Simulation summary

* γ-Ge$_{3}$N$_{4}$: DFT-PBEsol atomic volume 10.0 Å³ per atom
* HfVO$_{4}$ in I$\bar{4}$m2: DFT-PBEsol atomic volume 12.4 Å³ per atom
* NaLiAu2Ge2 in Imm2, +2.4% biaxial strain in the (100) plane: DFT-PBEsol atomic volume 19.2 Å³ per atom
* PbTi$_{2}$SnO$_{6}$ in P4/mmm: PET-OMat-S (machine-learned potential) atomic volume 12.4 Å³ per atom
* B2 AlCo in Pm$\bar{3}$m: DFT-PBEsol atomic volume 11.2 Å³ per atom
* ordered Ge$_{1.5}$Si$_{1.5}$N$_{4}$ in Pm, (010) in-plane biaxial strain of -0.8%: PET-MAD-S 1.6 (machine-learned potential) atomic volume 11.2 Å³ per atom
* Ta$_{3}$WC$_{2}$N$_{2}$ in Cm, (100) in-plane biaxial strain of -2.4%: DFT-PBE atomic volume 10.6 Å³ per atom
* AgLuS$_{2}$ in R$\bar{3}$m: WC atomic volume 19.8 Å³ per atom
* gamma-TiH in P4$_{2}$/mmc: WC atomic volume 9.7 Å³ per atom
* InHgAsS$_{3}$ in Cc: DFT-PBE atomic volume 26.6 Å³ per atom
* ordered W$_{0.5}$Mo$_{0.5}$ in Cmme, (001) in-plane biaxial strain of +1.5%: DFT-PBEsol atomic volume 15.7 Å³ per atom
* IrPt in C2/m, external pressure of 8 GPa: CHGNet 0.3.0 (machine-learned potential) atomic volume 14.7 Å³ per atom
* C49 TiSi2 in Cmcm: DFT-PBEsol atomic volume 13.9 Å³ per atom [observed: TiSi2 (Fddd): volume = 14.14 Å³/atom (diffraction)]
* Cr$_{3}$Ge in Pm$\bar{3}$n, (001) in-plane biaxial strain of -2%: PET-OMAD-S (machine-learned potential) atomic volume 11.3 Å³ per atom
* HfZr$_{5}$N$_{6}$ in C2/m, +1.5% uniaxial deformation along [010]: DFT-PBEsol atomic volume 11.8 Å³ per atom
* Ti$_{3}$AlB in Pm$\bar{3}$m, -3.6% uniaxial deformation along [110]: DFT-PBE atomic volume 15.3 Å³ per atom
* B2 ZrRu in Pm-3m: DFT (LDA) atomic volume 16.6 Å³ per atom [observed: volume = 17.16 Å³/atom (diffraction)]
* Co$_{6}$ZnGeC$_{2}$ in P4/mmm: PET-OMAD-S (machine-learned potential) atomic volume 10.0 Å³ per atom
* MgLuIn3Tl3 in P-4m2: PET-OMat-S (machine-learned potential) atomic volume 26.2 Å³ per atom
* ordered Sn$_{0.25}$Ge$_{0.125}$Si$_{0.625}$ in R3m, (100) in-plane biaxial strain of +1%: DFT-PBE atomic volume 25.0 Å³ per atom
* alpha-V$_{2}$O$_{5}$ in Pmmn, (100) in-plane biaxial strain of -0.5%: PET-OMat-S (machine-learned potential) (remark: doubtful: it relaxed to a cell whose proportions differ from the given one's by over 8%) atomic volume 14.0 Å³ per atom [observed: unstrained V2O5 (Pmmn): volume = 12.80 Å³/atom (292 K, diffraction)]
* VTiCN in R3m: AM05 atomic volume 9.1 Å³ per atom
* Pb$_{2}$SnNb$_{3}$O$_{9}$ in P$\bar{3}$m1, (0001) in-plane biaxial strain of +0.8%: PET-OMAD-S (machine-learned potential) atomic volume 13.2 Å³ per atom
* AgLiZnS$_{2}$ in I$\bar{4}$m2: DFT (LDA) atomic volume 16.2 Å³ per atom
* CoPd in R$\bar{3}$m, +1% uniaxial deformation along [0001]: DFT-PBEsol atomic volume 12.8 Å³ per atom
* Na$_{2}$WS$_{4}$ in Fd$\bar{3}$m: DFT-PBE atomic volume 25.2 Å³ per atom
* WPtS$_{4}$ in I$\bar{4}$: DFT-PBE atomic volume 27.5 Å³ per atom
* ordered Ge$_{0.5}$Si$_{0.5}$O$_{2}$ in P2$_{1}$/c: SevenNet-l3i5 (machine-learned potential) atomic volume 8.8 Å³ per atom
* Cd$_{6}$S$_{3}$Se$_{2}$Te in P3m1: PET-MAD-S 1.6 (machine-learned potential) atomic volume 28.0 Å³ per atom
* Hf$_{2}$Pd in I4/mmm: PET-OMat-S (machine-learned potential) atomic volume 19.6 Å³ per atom [observed: volume = 19.48 Å³/atom (diffraction)]
* Co$_{4}$Hf$_{4}$Si$_{7}$ in I4/mmm, -1% uniaxial deformation along [001]: DFT-PBEsol atomic volume 13.4 Å³ per atom
* CoCd$_{8}$In$_{3}$ in P6$_{3}$mc: DFT-PBE atomic volume 23.4 Å³ per atom